Simulation summary

| compound | space group | system | functional | remark | result | experimental value |
|---|---|---|---|---|---|---|
| alpha-PbO | - | -0.5% biaxial strain in the (001) plane | PET-OMat-S+D3(BJ) (machine-learned potential) | without LO-TO splitting | top zone-centre optical mode 407 cm-1 | - |
| beta-CsCl | - | at 4 GPa | PBE+D3(BJ) | - | volume per atom 35.3 Å^3/atom | CsCl (Fm-3m) at ambient pressure: volume 43.24 Å³/atom (diffraction) |
| Cu3Au-type Pt3Ti | - | - | PET-OMat-S (machine-learned potential) | - | volume per atom 15.3 Å^3/atom | volume 14.80 Å³/atom (diffraction) |
| InTlS2-II | - | +4.5% shear strain between [0001] and [11-20] | MACE-MPA-0 (machine-learned potential) | without LO-TO splitting | top zone-centre optical mode 254 cm-1 | - |
| IrSe2 | P-3m1 | +2.4% biaxial strain in the (0001) plane, other dimensions held | rev-vdW-DF2 | - | DOS at the Fermi level 0.691 states/eV per atom; mean magnitude of the group velocity on the Fermi surface 3.699 10⁵ m/s; E_strain 15.62 meV/atom; average in-plane stress (σ_xx + σ_yy)/2 (tensile > 0) 4.823 GPa | - |
| tetragonal TlS | I4/mcm | - | DFT-LDA | - | volume per atom 24.2 Å^3/atom | volume 25.76 Å³/atom (diffraction) |
| ordered Sn0.5Si0.5C4 | P1 | P1 order with 60% unlike pairs | r2SCAN meta-GGA | doubtful: it includes the strain energy of another functional's geometry | ΔH_f 0.80 eV/atom | - |
| ordered Sc0.75In0.25N | R-3m | - | DFT (PBEsol) | - | G_H 133.7 GPa; modulus of elasticity (Hill average) 329.5 GPa; C11 411.0 GPa; C12 110.7 GPa; C13 101.2 GPa | - |
| Ru3MoLi4P4 | Amm2 | - | DFT (PBEsol) | - | calculated bandgap energy 0.00 eV | - |
| Ni3Pt2Fe3 | P4mm | - | DFT (PBEsol) | - | magnetization M 1.40 μB per atom | - |
| ordered Mg0.75Zn0.25O | Cmmm | - | SevenNet-0 (machine-learned potential) | without LO-TO splitting | top zone-centre optical mode 547 cm-1 | - |
| ordered MgI1.25Br0.75 | - | nanosheet | DFT (PBEsol) | - | E_vac − E_CBM 2.75 eV | - |